Mg2NiH4 (Cmmm, #65)
functional: PET-OMat-S (machine-learned potential)
average volume per atom: 9 Å³/atom
experiment: Mg2NiH4 (C2/m): volume 9.81 Å³/atom (diffraction)

ZnTe (F-43m)
functional: PET-OMat-S (machine-learned potential)
average volume per atom: 30 Å³/atom
experiment: volume 28.22 Å³/atom (diffraction)

Cd3SeTe2 (P3m1, #156)
functional: PET-MAD-S 1.6 (machine-learned potential)
average volume per atom: 33 Å³/atom

rock-salt TiC
functional: PET-OMat-S (machine-learned potential)
average volume per atom: 10 Å³/atom
experiment: volume 10.13 Å³/atom (diffraction)

LiMn2PbF9 (C2/c)
functional: PBE+U
average volume per atom: 14 Å³/atom

bcc Ni
functional: GGA-PBE
average volume per atom: 11 Å³/atom
experiment: Ni (Fm-3m): volume 10.94 Å³/atom (293 K, diffraction)

SnCd3Se2Te2 (P4mm, #99), +1% biaxial strain in the (001) plane
functional: rev-vdW-DF2
average volume per atom: 27 Å³/atom

WTiO4 (Cmmm), -1% biaxial strain in the (010) plane
functional: GGA-PBE
average volume per atom: 11 Å³/atom

PdNiZn2 (P4/mmm, #123)
functional: PET-OMat-S (machine-learned potential)
average volume per atom: 13 Å³/atom

CsRbCd2F6 (Fm-3m)
functional: PW91
average volume per atom: 18 Å³/atom

Ta2Nb2WGe5 (R-3m, #166)
functional: GGA-PBEsol
average volume per atom: 17 Å³/atom

GeBi2Se2Te2 (I-4m2, #119)
functional: GGA-PBEsol
average volume per atom: 30 Å³/atom

ordered Ga0.5Sc0.5N (P3m1, #156)
functional: r²SCAN
average volume per atom: 13 Å³/atom

CoPdSi2 (Pmn2_1, #31)
functional: GGA-PBE
average volume per atom: 13 Å³/atom

CrFeCoCu (F-43m, #216)
functional: DFT-LDA
remark: doubtful: the cells may be in different spin or electronic states, so their differences needn't come from the stated change
average volume per atom: 11 Å³/atom

Cu2AuSb (F-43m, #216)
functional: DFT-LDA
average volume per atom: 16 Å³/atom